MgCd3SeSTe2 (space group Cm, #8) by DFT (LDA) → calculated band gap 0.61 eV
IrTe6I3 (space group R-3c, #167) by GLLB-SC → calculated band gap 1.44 eV
Al5N3As2 (space group R3m, #160) by SG4 → calculated band gap 0.00 eV
CsK5P2 (space group P3m1) by revPBE0 → calculated band gap 1.45 eV
Ni3AgCu2Al2 (space group Pmmm), on the lattice of Pt3AgCu2Al2 by hybrid DFT (HSE06) → calculated band gap 0.00 eV
GeIn2S4 (space group C2/m, #12) by r²SCAN0 → calculated band gap 1.92 eV
Tl2CdTe2 (space group P21/m) by hybrid DFT (HSE06) → calculated band gap 0.47 eV
YGaI2Cl2 (space group P-1, #2), -2% isotropic strain within the (001) plane by DD-r²SCANH → calculated band gap 3.26 eV
InGaPSb (space group P222_1, #17), keeping the InAlPSb lattice by hybrid DFT (HSE06) → calculated band gap 0.44 eV
MnGaSi (space group Pnma) by hybrid DFT (HSE06) → calculated band gap 1.82 eV
Ti3HfC3 (space group Cmcm, #63) by hybrid DFT (HSE06) → calculated band gap 0.00 eV
BaIrRh2In4 (space group R-3m, #166), biaxially strained by +4.5% in the (11-20) plane, cell otherwise fixed by hybrid DFT (HSE06) → calculated band gap 0.00 eV
Mo5Ni (space group C2/m, #12) by DFT-PBEsol → calculated band gap 0.00 eV
C5H12Te4 (space group I-4, #82) by rVV10 → calculated band gap 2.13 eV
Bi2SiN2O2 (space group P-3m1, #164), keeping the Bi2CN2O2 lattice by hybrid DFT (HSE06) → calculated band gap 1.22 eV
tetragonal SrTiO3 (space group I4/mcm, #140), biaxially strained by +1.5% in the (110) plane, cell otherwise fixed by DFT-PBEsol → calculated band gap 1.88 eV; vs measured: unstrained SrTiO3 (perovskite, I4/mcm): band gap = 3.22 eV (single crystal, 8 K, photoluminescence)
NaMg4PAs2 (space group P4/mmm, #123) by DFT-PBEsol → calculated band gap 0.64 eV
VAu4 (space group C2/m), +3% biaxial strain in the (100) plane by DFT-PBEsol → calculated band gap 0.00 eV
LiAg2PCl6 (space group R3, #146), -2% isotropic strain within the (0001) plane by rev-vdW-DF2 → calculated band gap 2.71 eV
Ga5AlN3P3 (space group P3m1, #156) by DFT (r2SCAN) → calculated band gap 0.00 eV
Sn5C4O (space group Immm), -3% biaxial strain in the (001) plane by hybrid DFT (HSE06) → calculated band gap 0.00 eV
Cr3Rh7 (space group C2/m, #12), keeping the Cr3Pt7 lattice by DFT-PBEsol → calculated band gap 0.00 eV
CuAsN2 (space group Fdd2, #43), I-42d ordering by WC (remark: doubtful: the gap is so narrow that the bands may be crossed or inverted) → calculated band gap 0.05 eV
hexagonal Y2O3 (space group P-3m1, #164), -3% [11-20] uniaxial strain by hybrid DFT (HSE06) → calculated band gap 5.79 eV; vs measured: unstrained Y2O3 (Ia-3): band gap = 5.5 eV
Hf3Ru4Al (space group R-3m) by hybrid DFT (HSE06) → calculated band gap 0.00 eV
BaMgAg2As2O8 (space group P-3, #147) by B1WC → calculated band gap 3.24 eV
Co (space group Fm-3m, #225), -2% [001] uniaxial strain by DFT-PBEsol → calculated band gap 0.00 eV; vs measured: unstrained Co (A1, Fm-3m): band gap = 0 eV (metallic, no gap)
Fe4Cd3Ge (space group P4/mmm, #123), keeping the Fe4Al3Ge lattice by hybrid DFT (HSE06) → calculated band gap 0.00 eV
Y3Zn2Ga (space group P-3m1, #164), +1.6% isotropic strain within the (0001) plane by rev-vdW-DF2 → calculated band gap 0.00 eV
Cu6MoO8 (space group Pm-3) by DFT (r2SCAN) → calculated band gap 0.00 eV
La4Zn4Al3In (space group Pm, #6), -2.25% [100] uniaxial strain by hybrid DFT (HSE06) → calculated band gap 0.00 eV
TiVS2 (space group P-3m1, #164) by DFT (LDA) → calculated band gap 0.00 eV